First-principles data

Al₅GaN₆ [P31m, trigonal], -1% biaxial strain in the (11-20) plane by DFT-PBE → theoretical electronic band gap 3.70 eV
InGaS2 [Pmn21] by DFT-PBEsol → lattice parameter along the a axis 3.772 angstrom, lattice constant b 4.466 angstrom, c 10.14 angstrom, ρ 4.834 g/cc, mean nearest-neighbor separation 2.383 angstrom
germanium dioxide [P4₃2₁2, tetragonal] by PBE0 → theoretical minimum direct energy gap 5.883 eV [measured: GeO2 (rutile, P42/mnm): band gap = 4.68 eV (10 K, optical absorption)]
Sn₂Cu₃Au₃ [Pmm2, orthorhombic] by vdW-DF-C09 → formation enthalpy 0.00 eV per atom
CrMo₅Zr₂N₈ [P2/m, monoclinic], at 9 GPa by DFT-PBEsol → average DOS within approximately ±0.4 eV of the Fermi level 0.434 states/eV per atom
boron arsenide [P6₃/mmc, hexagonal] by GFN1-xTB (tight binding) → mean atomic volume 17.1 Å³ per atom [measured: BAs (F-43m): volume = 13.63 Å³/atom (diffraction)]
Ru₂Ta₃ [P4/mmm, tetragonal], +0.5% biaxial strain in the (100) plane by PET-MAD-S 1.6 (machine-learned potential) → mean atomic volume 16.2 Å³ per atom
ordered Cu₂Sn₀.₅Si₀.₅O₄ [P2/m, monoclinic], +1.5% biaxial strain in the (001) plane by DFT-PBE → average DOS within approximately ±0.4 eV of the Fermi level 0.550 states/eV per atom, energy relative to the unstrained structure 3.073 meV/atom, half-trace of the in-plane stress tensor (compression negative) 3.109 GPa
SbTaAs₂Cl₂ [P3m1, trigonal] by PBE+D3(BJ) → formation enthalpy -0.24 eV per atom
AlTaO4 [Cmmm], at 3 GPa by GW (G0W0@PBE) → theoretical minimum direct energy gap 3.546 eV
Na₄TeO₅ [P1̄, triclinic] by HSE06@PBE → theoretical electronic band gap 3.84 eV
monoclinic lithium metavanadate, +1.5% uniaxial strain along [001] by PET-MAD-S 1.6 (machine-learned potential) → energy relative to the unstrained structure 0.626 meV/atom, σ (uniaxial, tension positive) 1.177 GPa
ordered Hg₀.₅Zn₀.₅S [P3m1, trigonal] by rev-vdW-DF2 → mean atomic volume 23.1 Å³ per atom
Ti4SSe7 [P3m1] by rev-vdW-DF2 → average DOS within approximately ±0.4 eV of the Fermi level 0.527 states/eV per atom
KAuS [Cmcm], -0.8% uniaxial strain along [001] by DFT-PBEsol → mean atomic volume 26.8 Å³ per atom [measured: unstrained KAuS (Cmcm): volume = 26.89 Å³/atom (diffraction)]
AlCoRuNb [P4mm, tetragonal], -2.4% biaxial strain in the (001) plane by DFT-PBEsol (remark: doubtful) → energy relative to the unstrained structure 16.09 meV/atom
GeSc₂Te₄ [I4̄m2, tetragonal] by PET-OMAD-S (machine-learned potential) → wavenumber of the lowest-lying optical phonon at the Brillouin zone centre (negative if imaginary) -28.92 cm-1
In₅AuS₈ [F4̄3m, cubic] by PET-MAD-S 1.6 (machine-learned potential) → formation enthalpy -0.70 eV per atom
Ge2BiGaS5 [P3m1], at 1.5 GPa by DFT (LDA) → mean atomic volume 19.3 Å³ per atom
Mn₂MgSe₃ [Cmcm, orthorhombic], +3% biaxial strain in the (001) plane by PET-OMat-S (machine-learned potential) → energy relative to the unstrained structure 13.14 meV/atom, half-trace of the in-plane stress tensor (compression negative) 3.450 GPa
AgSrAs [P42/mmc] by DFT-PBEsol → theoretical electronic band gap 0.31 eV
ytterbium titanate [Fd3̄m, cubic], +4.5% biaxial strain in the (001) plane by HSEsol (remark: 4f levels left out) → theoretical electronic band gap 3.55 eV
BiNi₂NaO₄ [P4/nmm, tetragonal] by PBE+U → net spin moment 0.00 μB/atom
scandium tantalate [Cmmm, orthorhombic] by GW (G0W0@PBE) → theoretical minimum direct energy gap 4.091 eV
SnCaO₂ [P4mm, tetragonal] by DFT-PBEsol → ρ 4.529 g/cc, mean nearest-neighbor separation 2.191 angstrom, lattice parameter along the a axis 3.922 angstrom, c 4.548 angstrom, average of the 4 shortest interatomic distances from the Ca site 2.241 angstrom
ZnSiN2 [P3m1] by LAK → theoretical minimum direct energy gap 1.381 eV
HfMoTe4, sheet by DFT-r2SCAN → E_vac − E_F 5.20 eV
ordered In₀.₇₅Ga₀.₂₅As₀.₂₅Sb₀.₇₅ [Amm2, orthorhombic] by rSCAN (remark: doubtful: it includes the strain energy of another functional's geometry) → formation enthalpy -0.26 eV per atom
Pt8GeSi7 [Pm], -0.75% biaxial strain in the (010) plane by DFT-r2SCAN → mean atomic volume 15.2 Å³ per atom
ordered W₀.₅Mo₀.₅S₁.₅Se₀.₅ [P3m1, trigonal], -1.5% uniaxial strain along [1-100] by GFN1-xTB (tight binding) (remark: doubtful) → CBM effective mass 1.30 mₑ
L10 NiFe [P4/mmm] by DFT-PBE → mean atomic volume 11.4 Å³ per atom [measured: volume = 11.49 Å³/atom (diffraction)]
Ga3AlN4 [P3m1], +0.5% biaxial strain in the (0001) plane by GW (G0W0@PBEsol) → theoretical minimum direct energy gap 3.783 eV [measured: Ga3AlN4 (alloy, P63mc): band gap = 3.95 eV (film, 106 nm, 300 K, spectroscopic ellipsometry)]